Within PET-OMat-S (machine-learned potential), rhombohedral magnesium zinc sulfide MgZn4S5 (R3m) is found to have a B0 of 66 GPa. Within WC, hexagonal Au2In intermetallic (P6_3/mmc) is found to have a B0 of 138 GPa. tetragonal VW3GeSi7 (I4mm) was studied in PET-OMAD-S (machine-learned potential), where its B0 equals 202 GPa. tetragonal niobium titanium nitride NbTiN2 (P4/mmm) was studied in DFT (r2SCAN), where its B0 equals 311 GPa. NbMoN2 (P63/mmc) was studied in PET-OMAD-S (machine-learned potential), where its B0 equals 318 GPa. In the lab, YPt3B (P4mm) shows a bulk modulus of 185 GPa (synchrotron powder XRD in a diamond anvil cell with He). Within DFT (PBEsol), rhombohedral yttrium platinum boride YPt3B (R-3m) is found to have a B0 of 193 GPa. Within PET-MAD-S 1.6 (machine-learned potential), Ti4CN3 (Pmmm) is found to have a B0 of 252 GPa. Within PET-MAD-S 1.6 (machine-learned potential), orthorhombic In3PAs2 (Cmc2_1) is found to have a B0 of 59 GPa. Within MACE-MPA-0 (machine-learned potential), tetragonal lanthanum barium copper oxide La2Ba2CuO6 (I4/mmm) is found to have a B0 of 93 GPa. Within revPBE, cubic Li3Cd intermetallic (Fm-3m) is found to have a B0 of 21 GPa. Within Stillinger-Weber (force field), Cd3HgZn2Se6 (Cm) is found to have a B0 of 58 GPa. orthorhombic tin silicide Sn3Si5 (Pmm2) was studied in DFT (PBEsol), where its B0 equals 67 GPa. trigonal magnesium cadmium zinc oxide MgCd2ZnO4 (P3m1) was studied in MACE-MPA-0 (machine-learned potential), where its B0 equals 101 GPa. Cd4Al6O12S (I-43m) was studied in DFT (PBE), where its B0 equals 98 GPa. Within PET-OMat-S (machine-learned potential), Ti2Ta2Al5Ni (P4mm) is found to have a B0 of 133 GPa. Within EAM (force field), monoclinic CuCo2 intermetallic (C2/m) is found to have a B0 of 156 GPa. Within vdW-DF, orthorhombic rhodium iridium oxide RhIr3O8 (Cmmm) is found to have a B0 of 240 GPa. Within DFT (PBE), tetragonal aluminum tantalate (I-4m2) is found to have a B0 of 180 GPa. Within MACE-MPA-0 (machine-learned potential), cubic copper indium iridium oxide CuInIr4O8 (F-43m) is found to have a B0 of 133 GPa. In experiments on Co (Fm-3m), the bulk modulus is 182 GPa (300 K). beta-cobalt was studied in DFT (r2SCAN), where its B0 equals 212 GPa. Within MACE-MPA-0 (machine-learned potential), trigonal tungsten molybdenum nitride WMoN2 (P-3m1) is found to have a B0 of 451 GPa. Within SevenNet-0+D3(BJ) (machine-learned potential), SbGaAlN3 (Cc) is found to have a B0 of 127 GPa. Within DFT (PBE), 2H-SiGe (wurtzite-type initial configuration) is found to have a B0 of 75 GPa. Experiment gives ZrO2 (cubic, Fm-3m) a bulk modulus of 239 GPa (film, nanostructure, nanocrystalline, 5-10 nm grains, stabilizer-free, derived from indentation, nanoindentation). cubic zirconia was studied in DFT (PBE), where its B0 equals 236 GPa.